Li4Cr3NiO8 in C2/m, no. 12 by PBE+U -> largest on-site spin moment 2.930 Bohr magnetons
Ga2STe2, sheet, on the lattice of Sb2STe2 by DFT-PBE -> N(E) within ~0.2 eV of E_F 0.556 states/eV per atom
2H delafossite cuprous aluminate, -4.5% uniaxial strain along [0001] by DFT-HSE06 -> calculated smallest valence-to-conduction band gap at the same k-point 4.007 eV
isoferroplatinum (Pt3Fe) by DFT (LDA) (remark: not the ground state) -> net spin moment 1.03 Bohr magnetons per atom [measured: Pt3Fe (disordered, Fm-3m): saturation moment per atom = 1 μB (disordered by plastic deformation, 24.9 at.% Fe)]
Hf4CN3 in Pm-3m, on the lattice of Nb4CN3 by DFT-r2SCAN -> avg. NN distance r_NN 2.214 Å, avg. NN distance at the Hf site (6 neighbors) 2.214 Å
CoB in P63/mmc by MACE-MPA-0 (machine-learned potential) -> atomic volume 8.2 Å³ per atom [measured: CoB (Pnma): volume = 7.86 Å³/atom (diffraction)]
thortveitite-type indium germanate in C2/m, no. 12, +3.6% biaxial strain in the (010) plane by mBJ -> calculated smallest valence-to-conduction band gap at the same k-point 3.715 eV [measured: unstrained In2Ge2O7 (C2/m): band gap = 4.43 eV]
GeSiO4 in Cmmm, no. 65 by DFT-r2SCAN (remark: doubtful: it includes the strain energy of another functional's geometry) -> formation enthalpy -2.29 eV per atom
W7Mo in P-4m2, no. 115, -2% uniaxial strain along [110] by EAM (force field) -> atomic volume 16.5 Å³ per atom
Li6FeCl8 Suzuki phase by DFT-PBE (remark: doubtful) -> N(E) within ~0.4 eV of E_F 0.256 states/eV per atom, spin polarization near E_F -100 %
Sc4In3N7 in C2/m, no. 12, -2% uniaxial strain along [010] by optB88-vdW -> average electron effective mass 0.91 m_e
CdO (cadmium oxide), isolated sheet by DFT (LDA) -> work function 4.73 eV